Compound, Symmetry, Case, Functional, Bulk modulus [GPa], experiment
spinel N4SiSn2, -, -, r2SCAN, 230, -
InGa2SbN4, P-42m, -, SevenNet-l3i5 (machine-learned potential), 145, -
AgLa, Pm-3m, cell parameters taken from LaHg, PBE, 37, "unstrained AgLa (Pm-3m): bulk modulus 48.9 GPa (270 K, from measured elastic constants)"
AlN4Sc2Y, Cccm, -, PET-OMAD-S+D3(BJ) (machine-learned potential), 207, -
As2CdGe, Amm2, -, SevenNet-l3i5 (machine-learned potential), 46, As2CdGe (I-42d): bulk modulus 70 GPa
In3Sb2As, I-4m2, -, r²SCAN+D4, 49, -
CrP, P63/mmc, relaxed from the NiAs structure type, r2SCAN, 204, -
MoN2Ti, R-3m, -, PET-OMAD-S (machine-learned potential), 296, -